Simulation summary

PBEsol run on BaSrPdAg [Amm2] finished: near-Fermi-level density of states (DOS, window half-width ≈ 0.2 eV) = 0.506 states/eV per atom, Fermi-surface average of vF = 4.851 10⁵ m/s, GH = 16.06 GPa, E_VRH = 41.51 GPa, Drude ħω_p (rms average over x, y and z) = 3.595 eV, ρ × λ (directional average) = 22.15 10⁻¹⁶ Ω m²
r²SCAN run on Rb2CaCd2Te4 [C2/m], using the Cs2CaCd2Te4 cell parameters (remark: without LO-TO splitting) finished: highest optical phonon frequency at Γ = 184 cm-1
r2SCAN+rVV10 run on Tl4O4ClFI2 [Fmm2] finished: near-Fermi-level density of states (DOS, window half-width ≈ 0.4 eV) = 0.112 states/eV per atom
PET-MAD-S 1.6 (machine-learned potential) run on CsClF [I4/mmm] finished: atomic volume = 28.8 A^3/atom
LDA run on MgHfZnGa [Pmmm], +2.25% biaxial strain in (010), no Poisson relaxation finished: near-Fermi-level density of states (DOS, window half-width ≈ 0.2 eV) = 0.356 states/eV per atom, Fermi-surface average of vF = 6.039 10⁵ m/s
r2SCAN+D3(BJ) run on 3R-tungsten(IV) sulfide, shear strain of +4.5% between the [11-20] and [0001] directions (remark: without LO-TO splitting) finished: highest optical phonon frequency at Γ = 439 cm-1; vs observed: unstrained WS2 (P63/mmc): highest zone-centre phonon 438.3 cm⁻¹ (powder, 300 K, infrared reflectance)
WC run on Ge3P4 [Fd-3m] finished: ΔEf = 0.25 eV per atom
PBEsol run on In2AlGaB2N6 [P1], at 1.5 GPa finished: atomic volume = 11.0 A^3/atom
PET-OMAD-S (machine-learned potential) run on ordered Cd0.25Zn0.75Se [R3m], ε_biax = -1.2% in the (11-20) plane finished: atomic volume = 23.4 A^3/atom
rVV10 run on SrCdAsI [R-3m], using the SrZnAsI cell parameters finished: calculated lowest direct bandgap = 0.997 eV
AM05 run on BeGaB [F-43m] finished: lowest optical-branch frequency at the BZ center (negative for an imaginary mode) = 404.4 cm-1
PBEsol run on Ca3GaO [Pm-3m] finished: lowest optical-branch frequency at the BZ center (negative for an imaginary mode) = 105.8 cm-1
HSE06 run on tellurium(IV) oxide [C2], under 4.5 GPa pressure finished: atomic volume = 14.1 A^3/atom; vs observed: TeO2 (P41212) at ambient pressure: volume 14.66 Å³/atom (diffraction)
HSE06+D3(BJ) run on Cu2SnCl6 [R3], ε_biax = +1.5% in the (0001) plane (remark: without LO-TO splitting) finished: highest optical phonon frequency at Γ = 304 cm-1
r²SCAN run on AlWCN [P3m1] finished: atomic volume = 11.8 A^3/atom
HISS run on Mg3In [P63/mmc], on the lattice of Ti3In finished: near-Fermi-level density of states (DOS, window half-width ≈ 0.2 eV) = 0.343 states/eV per atom
r²SCAN run on AgInSnO4 [I-4] finished: lowest optical-branch frequency at the BZ center (negative for an imaginary mode) = 44.04 cm-1
r2SCAN+D3(BJ)+SOC run on vanadium(IV) selenide [P63/mmc], using the VS2 cell parameters finished: magnetization M = 0.31 μB per atom
PBEsol run on ordered TaGe0.75Sn0.25 [Pm] finished: ΔEf = 0.13 eV per atom
PBEsol run on ordered Na1.5Li0.5SrO2 [Cm], ε_biax = +2% in the (100) plane (remark: without LO-TO splitting) finished: highest optical phonon frequency at Γ = 450 cm-1
r²SCAN run on Ga2GeSe [I-42d] finished: maximum zone-centre phonon frequency ω_max of the modelled cell = 296.5 cm-1
PBEsol run on ordered In0.25Ga0.5Al0.25As [Pmm2], ε_biax = +0.8% in the (100) plane finished: lowest optical-branch frequency at the BZ center (negative for an imaginary mode) = 52.39 cm-1
evGW0@r2SCAN run on ordered Cd0.5Hg0.25Zn0.25S [R3m], under uniaxial strain of +3% in the [1-100] direction, other dimensions fixed finished: calculated band-gap energy = 1.46 eV
HSE06 run on magnesium indium selenide [I-42m], ε_biax = +0.8% in the (110) plane finished: calculated lowest direct bandgap = 1.946 eV, ΔE vs. the undeformed cell = 0.778 meV/atom, average in-plane stress (tensile positive) = 0.534 GPa
HSE06 run on YPt2Al [P63/mmc] finished: calculated band-gap energy = 0.00 eV
PET-OMAD-S (machine-learned potential) run on BeGaAlSe4 [I-4], +0.8% biaxial strain in the (001) plane finished: ΔE vs. the undeformed cell = 0.594 meV/atom, average in-plane stress (tensile positive) = 0.536 GPa
r²SCAN run on Ti3Mo4 [R-3m] finished: intrinsic resistivity at 300 K = 43.3 micro-ohm cm
PBEsol run on TiTaInC [P-6m2], using the TiVInC cell parameters finished: near-Fermi-level density of states (DOS, window half-width ≈ 0.2 eV) = 0.307 states/eV per atom
HISS run on Sr4CdHgAs4 [Cm] finished: CBM effective mass = 0.12 m₀
vdW-DF3-opt1 run on SiAsS [P-1], uniaxially strained by +2.4% along [100] (remark: without LO-TO splitting) finished: highest optical phonon frequency at Γ = 520 cm-1
r²SCAN run on BaSiSe3 [C2/m] finished: atomic volume = 29.2 A^3/atom
PET-OMat-S (machine-learned potential) run on Sr2ZnGe3 [Cm] finished: GH = 19.46 GPa, E_VRH = 49.34 GPa, Poisson's ratio from the Hill-averaged bulk and shear moduli = 0.268, polycrystalline longitudinal sound velocity = 3.457 km/s, polycrystalline transverse sound velocity = 1.947 km/s, Debye characteristic temperature from elastic data = 221.4 K